1. tetragonal B2S [#141], (211)-oriented surface: r2SCAN surface energy per unit area 1.64 J m⁻²
2. Ba2SmMgN3 [C2/m]: r2SCAN atomic volume 18.7 Å3/atom
3. hexagonal Si2O3F2 [#183]: r2SCAN density ρ 2.03 g/cc, decomposition energy (negative if stable) 33 meV/atom, cohesive energy per atom 5.93 eV/atom
4. Ge [P21]: r2SCAN B_0 64 GPa [expt.: Ge (4-coordinated, Fd-3m): bulk modulus = 75 GPa]
5. orthorhombic Y2MnRh4B4 [#69]: r2SCAN largest atom-resolved magnetic moment 2.14 Bohr magnetons, magnetic polarization J 0.00 T, absolute spin polarisation at the Fermi level 0.00 %, energy of the lowest non-ferromagnetic order relative to the ferromagnetic state -42 meV per magnetic atom
6. CsLiMgCl4 [P63]: HSE06 calculated min. direct gap 6.62 eV
7. monoclinic Sr2ErRuO6 [#14]: r2SCAN (remark: 4f moments left out) largest atom-resolved magnetic moment 1.59 Bohr magnetons, magnetic polarization J 0.00 T, energy of the lowest non-ferromagnetic order relative to the ferromagnetic state -39 meV per magnetic atom [expt.: ordered moment = 4.59 μB (for Er, at 4.2 K, by neutron diffraction)]
8. orthorhombic Mg2Ga2PN5 [#33]: r²SCAN+rVV10 calculated min. direct gap 3.75 eV
9. trigonal GeTaS4 [#156]: r²SCAN+rVV10 ΔH_f -0.74 eV/atom
10. HfTc2O6 [C2/m]: r2SCAN modulus of rigidity 114 GPa, E-modulus 293 GPa
11. cubic Te [#221]: r²SCAN+D4 B_0 56 GPa [expt.: Te (P3121): bulk modulus = 23 GPa (298 K, isothermal)]
12. trigonal Mg5CrAs4 [#164]: r²SCAN+rVV10 magnetic moment per atom 0.08 μB per atom
13. NiGa2Sb3 [P3m1]: r²SCAN+rVV10 density ρ 6.42 g/cc, decomposition energy (negative if stable) 64 meV/atom, cohesive energy per atom 3.40 eV/atom, N(E_F) 0.21 per eV per atom
14. tetragonal BaGa2GeTe5 [#139]: r2SCAN density ρ 5.53 g/cc, decomposition energy (negative if stable) 330 meV/atom, cohesive energy per atom 2.97 eV/atom, N(E_F) 0.34 per eV per atom
15. monoclinic Pt2ZrSe4 [#11]: r²SCAN+rVV10 ΔH_f -0.86 eV/atom
16. NiTe7O15 [P1]: r²SCAN+rVV10 atomic volume 15.0 Å3/atom
17. tetragonal MnGeO4 [#109]: r2SCAN magnetic moment per atom 0.00 μB per atom
18. Ag4AlVO6 [Pmn21]: r2SCAN magnetic moment per atom 0.00 μB per atom
19. orthorhombic CoPd2Se2 [#72]: r2SCAN modulus of rigidity 45 GPa, E-modulus 119 GPa
20. 3R-ZrCl2: r2SCAN calculated band gap 1.05 eV
21. orthorhombic Fe2CO2F6 [#46]: r²SCAN+rVV10 calculated band gap 2.41 eV
22. hexagonal Pr3Lu3CrSbTe [#174]: r2SCAN (remark: 4f moments left out) largest atom-resolved magnetic moment 3.47 Bohr magnetons, magnetic polarization J 0.00 T, absolute spin polarisation at the Fermi level 0.00 %, energy of the lowest non-ferromagnetic order relative to the ferromagnetic state -23 meV per magnetic atom
23. tetragonal LuVGe [#139]: r2SCAN density ρ 8.58 g/cc, decomposition energy (negative if stable) -7 meV/atom, cohesive energy per atom 4.97 eV/atom, N(E_F) 0.38 per eV per atom
24. triclinic CoRuWTe6 [#2]: r²SCAN+rVV10 (remark: the magnetic order is undecided) largest atom-resolved magnetic moment 1.26 Bohr magnetons, magnetic polarization J 0.05 T, absolute spin polarisation at the Fermi level 61 %, energy of the lowest non-ferromagnetic order relative to the ferromagnetic state 0.0 meV per magnetic atom
25. orthorhombic MnGaB [#59]: r2SCAN atomic volume 11.6 Å3/atom
26. Bi3SbTe6 [R-3m]: r²SCAN+rVV10 atomic volume 34.4 Å3/atom
27. Mn2ZnGa [I4/mmm], (001) surface: r2SCAN surface energy per unit area 1.66 J m⁻²
28. hexagonal GaNbO2 [#194]: r2SCAN magnetic moment per atom 0.00 μB per atom
29. AgSn2Bi3 [P-3m1]: r²SCAN+rVV10 calculated band gap 0.00 eV
30. tetragonal InZr2SiN5 [#130]: r2SCAN calculated band gap 1.94 eV
31. orthorhombic ordered Ba0.5Sr0.5AuAs [#58]: r²SCAN+rVV10 modulus of rigidity 37 GPa, E-modulus 92 GPa
32. monoclinic Ba3Sb2P4 [#14]: r2SCAN ΔH_f -0.93 eV/atom